Computed values

- HfTeSe (P3m1): optB86b-vdW density 7.78 g/cm³, energy above competing phases 6 meV/atom, states at Fermi level 0.20 per eV per atom
- BiPd2Te3 (P-3m1): DFT-r2SCAN theoretical band gap 0.00 eV
- Ta2GeC(0001) surface (P6_3/mmc): RPBE adsorption energy of O by RPBE -2.131 eV
- CaMg2N2 (P-3m1): DFT-HSE06 theoretical band gap 3.30 eV; vs lab value: band gap 3.2 eV (trigonal P-3m1, powder, 300 K, diffuse reflectance)